{"formula": "CdI2-type HfTe2", "case": "niobium-for-hafnium substitution (Nb_Hf), 1/9 substitution", "xc": "r2SCAN+D3(BJ)", "a-axis length [Å]": 3.933, "c-axis length [Å]": 6.765, "average nearest-neighbor distance at the 6-coordinate dopant site [Å]": 2.836, "change in average atomic volume [%]": -2.018}
{"formula": "In5 N3 P2", "sg": "R3m", "xc": "optPBE-vdW", "average DOS within approximately ±0.2 eV of the Fermi level [states/eV per atom]": 0.076}
{"formula": "NpI3", "sg": "P63/m", "case": "(0001) surface, 6.8 Å film", "xc": "DFT (PBEsol)", "remark": "not the ground state", "magnetic moment [μB/atom]": 1.0}
{"formula": "IrAsTe", "sg": "Pca21", "case": "(010) surface, 6.2 Å film", "xc": "DFT (r2SCAN)", "surface energy [J m⁻²]": 0.8}
{"formula": "intermetallic Ti3MnPd4(1 1 0) slab", "sg": "P4/mmm", "case": "10.9 Å thick film", "xc": "DFT (PBEsol)", "average DOS within approximately ±0.2 eV of the Fermi level [states/eV per atom]": 0.845, "spin polarization near E_F [%]": -18.17, "maximum local spin moment [μ_B]": 2.015}
{"formula": "Al3 As2 P1(1 1 0) slab", "sg": "Cmc2_1", "case": "11.9 Å thick film", "xc": "DFT (PBEsol)", "surface energy [J m⁻²]": 0.8}
{"formula": "Cd2 Pb8 S1 Se6 Te3", "sg": "Pm", "xc": "DFT (r2SCAN)", "hole effective mass m_h* harmonically averaged over directions [m0]": 0.224}
{"formula": "calcium palladium germanide CaPdGe", "sg": "P2_1/c", "case": "(0 1 0) facet, 5.7 Å thick film", "xc": "hybrid DFT (HSE06)", "theoretical VBM–CBM gap [eV]": 0.0}
{"formula": "intermetallic IrAl3", "sg": "P6_3/mmc", "case": "tantalum-for-iridium substitution (Ta_Ir), 5.56% Ta doping", "xc": "DFT (LDA)", "average DOS within approximately ±0.4 eV of the Fermi level [states/eV per atom]": 0.215}
{"formula": "Rb5AgO2S", "sg": "P4/mmm", "xc": "DFT (r2SCAN)", "volume per atom [Å³ per atom]": 32}
{"formula": "intermetallic IrSn", "sg": "P-3m1", "case": "titanium-for-tin substitution (Ti_Sn), 1/18 substitution", "xc": "hybrid DFT (HSE06)", "remark": "doubtful: this method may have relaxed the cell to another structure than the given one", "substitution energy [eV]": -0.2}
{"formula": "I2 N2 S1", "sg": "P2_1/c", "case": "nanosheet, 2L", "xc": "rev-vdW-DF2", "hole effective mass m_h* harmonically averaged over directions [m0]": 0.738}
{"formula": "ZrTiPt2Si2", "sg": "Pmc21", "case": "Zn substituting for Pt (next to 2 Pt, 4 Si, 4 Ti and 2 Zr), 1 in 8", "xc": "MACE-MPA-0 (machine-learned potential)", "substitution energy [eV]": 1.8}
{"formula": "Nb1 S8 Se2 Sn4", "sg": "P-3m1", "case": "antimony-for-tin substitution (Sb_Sn) (next to 3 S and 3 Se), 1/16 substitution", "xc": "r2SCAN+D3(BJ)", "a-axis length [Å]": 3.641, "c-axis length [Å]": 29.96, "average nearest-neighbor distance at the 6-coordinate dopant site [Å]": 2.660, "change in average atomic volume [%]": 0.195}
{"formula": "intermetallic Ru2CoCu4Al", "sg": "R3m", "case": "palladium-for-ruthenium substitution (Pd_Ru) (next to 3 Al, 1 Co, 7 Cu and 3 Ru), 1/8 substitution", "xc": "DFT (r2SCAN)", "average DOS within approximately ±0.4 eV of the Fermi level [states/eV per atom]": 0.500, "spin polarization near E_F [%]": -11.28, "total spin moment m_s of the cell [μ_B]": 13.09, "maximum local spin moment [μ_B]": 2.114}
{"formula": "tungsten aluminum oxide WAlO4", "sg": "C2/m", "case": "vanadium-for-tungsten substitution, 1/6 substitution", "xc": "r2SCAN+D3(BJ)-ATM", "remark": "doubtful: it includes the strain energy of another functional's geometry", "substitution energy [eV]": -0.9}
{"formula": "Ba2In2O5", "sg": "C2/m", "case": "(001) surface, 17.8 Å film", "xc": "HISS", "theoretical minimum direct band gap [eV]": 3.300, "expt.": "Ba2In2O5 (Ima2): optical gap 2.94 eV (at an unstated temperature, by diffuse reflectance spectroscopy, on a polycrystal)"}
{"formula": "gold indium tin antimonide AuIn2Sn2Sb", "sg": "R-3m", "case": "(11-20) facet, 5.4 Å thick film", "xc": "PET-OMat-S (machine-learned potential)", "surface energy [J m⁻²]": 0.2}
{"formula": "In3GaS3Se3", "sg": "R3", "case": "neutral Ga vacancy, 40-atom cell, from the pure elements", "xc": "DFT (LDA)", "remark": "doubtful: it includes the strain energy of another functional's geometry", "energy of formation [eV]": 3.7}
{"formula": "intermetallic RuPtNi3Al3", "sg": "Amm2", "xc": "DFT (PBEsol)", "volume per atom [Å³ per atom]": 12}
{"formula": "LaPdZnGa2", "sg": "I-4m2", "case": "(100) surface, 6.5 Å film", "xc": "HSE12s", "average DOS within approximately ±0.2 eV of the Fermi level [states/eV per atom]": 0.541}
{"formula": "strontium palladium gold arsenide SrPdAuAs2", "sg": "P4/nmm", "case": "(1 0 0) facet, 4.5 Å thick film", "xc": "r2SCAN+rVV10", "surface energy [J m⁻²]": 0.9}
{"formula": "ScInCrF6", "sg": "C2", "case": "(100) surface, 5.8 Å film", "xc": "DFT (r2SCAN)", "surface energy [J m⁻²]": 0.2}
{"formula": "intermetallic LaPdPb", "sg": "P31m", "case": "indium-for-lead substitution (In_Pb), 1/9 substitution", "xc": "PET-OMat-S (machine-learned potential)", "substitution energy [eV]": -0.2}
{"formula": "Mn2Ge", "sg": "P63/mmc", "case": "As substituting for Ge, 16.7% As", "xc": "DFT (r2SCAN)", "average DOS within approximately ±0.4 eV of the Fermi level [states/eV per atom]": 0.533, "spin polarization near E_F [%]": -16.55, "total spin moment m_s of the cell [μ_B]": 38.78, "maximum local spin moment [μ_B]": 3.483}
{"formula": "Ca2Cu3Ga2", "sg": "C2/m", "case": "Zn substituting for Ga, 1 in 8", "xc": "optB88-vdW", "remark": "doubtful: it includes the strain energy of another functional's geometry", "substitution energy [eV]": 0.2}
{"formula": "intermetallic VIr2Zn(1 1 0) slab", "sg": "P4/mmm", "case": "5.9 Å thick film", "xc": "hybrid DFT (HSE06)", "E_vac − E_F [eV]": 5.0}
{"formula": "Ge2 Ni4 Si2 Ti3", "sg": "C2/m", "case": "neutral silicon-site vacancy (V_Si), 33-atom supercell, elemental reference states", "xc": "hybrid DFT (HSE06)", "remark": "doubtful: it includes the strain energy of another functional's geometry", "energy of formation [eV]": 3.3}
{"formula": "cobalt nickel arsenide CoNiAs", "sg": "F-43m", "xc": "hybrid DFT (HSE06)", "average DOS within approximately ±0.2 eV of the Fermi level [states/eV per atom]": 0.392, "⟨v_F⟩ [10⁵ m/s]": 4.452}
{"formula": "SrZnOTe", "sg": "Cmc21", "case": "(100) surface, 8.5 Å film", "xc": "DFT (PBEsol)", "E_vac − E_VBM [eV]": 4.9}
{"formula": "ordered VCl1.5Br1.5", "sg": "P-62m", "case": "magnesium-for-vanadium substitution (Mg_V), 1/6 substitution", "xc": "r2SCAN+D3(BJ)", "a-axis length [Å]": 6.318, "c-axis length [Å]": 6.048, "average nearest-neighbor distance at the 6-coordinate dopant site [Å]": 2.554, "change in average atomic volume [%]": 1.451}
{"formula": "Ti3ZnAl", "sg": "Cmcm", "case": "(001) surface, 7.8 Å film", "xc": "HSE12", "remark": "doubtful: it includes the strain energy of another functional's geometry", "surface energy [J m⁻²]": 2.0}